crystal & space group & system & theory & remark & result & measured \\
\hline
PtTe$_6$Ti$_2$ & C2/m, No. 12 & at 6 GPa & optB86b-vdW & - & theoretical band gap 0.00 eV & - \\
MgSe$_4$Sn$_2$Sr & Imma, No. 74 & Imma order with 46% unlike pairs & PBEsol & - & theoretical band gap 0.60 eV & - \\
Bi$_3$Li$_4$SbSr$_4$ & I4mm, No. 107 & -0.75% uniaxial strain along [100] & BLYP+D3(BJ) & doubtful & mean electron effective mass 0.51 m_e & - \\
LiVOsSn & F-43m & - & HSE06 & - & volume 14.6 Å³/atom & - \\
La$_4$O$_{12}$Ti$_3$ & R$\bar{3}$, No. 148 & - & PBEsol & - & volume 12.1 Å³/atom & volume 12.33 Å³/atom (diffraction) \\
ordered In$_{0.8}$Al$_{0.2}$P$_{0.6}$Sb$_{0.2}$As$_{0.2}$ & Cc, No. 9 & P1 order with 100% unlike pairs & r²SCAN & - & theoretical band gap 0.82 eV & - \\
C$_{13}$H$_{17}$F$_2$N$_5$O$_2$Pt & P$\bar{1}$, No. 2 & - & rVV10 & - & density 2.246 g/cm³; mean distance to the nearest neighbour 1.185 Å; lattice constant a 6.530 Å; lattice constant b 11.37 Å; lattice constant c 11.93 Å; mean distance from the F site to its first shell of neighbours 1.949 Å & - \\
C$_4$MoSi$_2$Ti & P3m1, No. 156 & - & HISS & - & theoretical band gap 0.00 eV & - \\
AuSi4As2 & C2/m & - & HSE06 & - & theoretical band gap 0.00 eV & - \\
MgHCl & P63/mmc & +2.25% biaxial strain in the (11-20) plane, other dimensions held & GLLB-SC & - & mean electron effective mass 0.50 m_e & - \\
Ga$_2$Se$_2$Te & I4$_1$md, No. 109 & +0.75% biaxial strain in the (001) plane & HSE06 & - & lattice constant a 7.404 Å; lattice constant c 10.84 Å; density 4.749 g/cm³; mean distance to the nearest neighbour 2.458 Å; shortest distance from Te to its first shell of neighbours 2.573 Å; longest distance from Te to its first shell of neighbours 2.573 Å & unstrained Ga2Se2Te (I41md): a = 7.261, c = 10.72 Å (diffraction) \\
Al$_5$FeY$_3$ & P$\bar{6}$2m, No. 189 & - & PBEsol & not the ground state & formation energy -0.44 eV/atom & - \\